Simulation summary

Al3TaMo4O20 (P-1); r²SCAN+U; compression modulus: 45 GPa
HfTi2O (Cmmm); r2SCAN; compression modulus: 161 GPa
FeCo2Pt6 (P-31m); r2SCAN; compression modulus: 232 GPa
Nb12N13 (I-4m2); r2SCAN; compression modulus: 329 GPa
La3As2Cl2 (R-3m); r²SCAN+D4; compression modulus: 30 GPa
Ni3Pd2Si5 (P21/c); r2SCAN; compression modulus: 168 GPa
BaIrGe3 (Cmmm); r2SCAN; compression modulus: 83 GPa
Sr3TeS2 (C2/m); r²SCAN+rVV10; compression modulus: 47 GPa
RbMgP (P4/nmm); r2SCAN; compression modulus: 29 GPa
YHf2Re6 (Cmcm); r2SCAN; compression modulus: 252 GPa
InNbMoO7 (P21/m); r²SCAN+rVV10; compression modulus: 88 GPa
TiVC2 (I41/amd); r2SCAN; compression modulus: 292 GPa
Na6Mg2Al2HfSnO12 (C2); r2SCAN; compression modulus: 122 GPa
Nb11Pd9Te4 (C2/m); r2SCAN; compression modulus: 47 GPa
CsAlW2O8 (P-3m1); r²SCAN+rVV10; compression modulus: 42 GPa
Ni3In2Se (R-3m); r2SCAN; compression modulus: 45 GPa
Ca2FeAlO5 (Pmc21); r²SCAN+U; compression modulus: 142 GPa
Ca2LaCu4 (R-3m); r²SCAN+rVV10; compression modulus: 40 GPa
CuAsSe (Pbcn); r²SCAN+rVV10; compression modulus: 72 GPa
Li2ZnMn3O8 (P213); r2SCAN; compression modulus: 145 GPa
Ni9Si (Cmmm); r2SCAN; compression modulus: 222 GPa
Ta2MoN3 (P-62m); r2SCAN; compression modulus: 356 GPa
As4O6 (I-43m); r²SCAN+rVV10; compression modulus: 7 GPa [experimental value: As4O6 (P21/c): bulk modulus 21 GPa (synchrotron powder diffraction in helium to 30 GPa)]
La4Mg7Ge6 (C2/m); r2SCAN; compression modulus: 61 GPa